Simulation summary

| compound | space group | case | theory | WF [eV] | lab value |
|---|---|---|---|---|---|
| Sc6Te2S | P21/c | (011) surface | r2SCAN | 3.4 | - |
| YRh$_2$B$_2$C | I4/mmm | (213) surface | r2SCAN | 3.9 | - |
| ThMg | P4/nmm | (001) surface | PBEsol | 3.4 | - |
| Mn3Al2B2 | Cmmm | (151) surface | r2SCAN | 4.5 | - |
| LiSiB | F$\bar{4}$3m | (110) surface | r2SCAN+rVV10 | 3.6 | - |
| Ta$_5$Mo | P4/mmm | (103) surface | r2SCAN | 4.8 | - |
| ScPtAl | Pnma | (100) surface | r2SCAN | 3.0 | - |
| TbNiGa | Pnma | (210) surface, no spin | r2SCAN | 3.5 | - |
| Pr$_2$Ga$_2$Ge | Immm | (010) surface | r2SCAN | 3.6 | - |
| Nb2VC3 | C2/m | (101) surface | r2SCAN | 3.8 | - |
| Sc$_2$Cu$_3$Al$_5$ | Cmc2$_1$ | (010) surface | r2SCAN | 4.2 | - |
| TaTc | Pm-3m | (210) surface | r2SCAN | 4.1 | - |
| La$_5$Bi$_4$Se | Immm | (010) surface | r2SCAN | 3.3 | - |
| Nb$_2$PtTe$_6$ | C2/m | (40$\bar{3}$) surface | r2SCAN+rVV10 | 4.9 | - |
| Y$_3$SiTe$_2$ | Immm | (010) surface | r2SCAN+rVV10 | 3.2 | - |
| bcc W | - | (310) surface | r2SCAN | 4.1 | work function = 4.32 eV ((310) face) |
| B2 PdAl | Pm$\bar{3}$m | (221) surface | r2SCAN | 4.6 | - |
| In5Bi3 | I4/mcm | (103) surface | r2SCAN+rVV10 | 4.2 | - |
| Pt$_7$Cu | Fm$\bar{3}$m | (110) surface | r2SCAN | 5.3 | - |
| Cu$_2$SnSe$_2$S | Cmc2$_1$ | (310) surface | r2SCAN | 5.2 | - |
| Y3Rh | Pnma | (031) surface | r2SCAN | 3.3 | - |
| Co$_2$CuGe$_2$ | Pnma | (001) surface | r2SCAN | 4.7 | - |
| orthorhombic IrSi | - | (011) surface | r2SCAN | 4.8 | IrSi (Pnma): work function = 5.08 eV (photoemission in UHV) |
| Y$_5$Au$_2$ | C2/c | (11$\bar{1}$) surface | r2SCAN | 3.0 | - |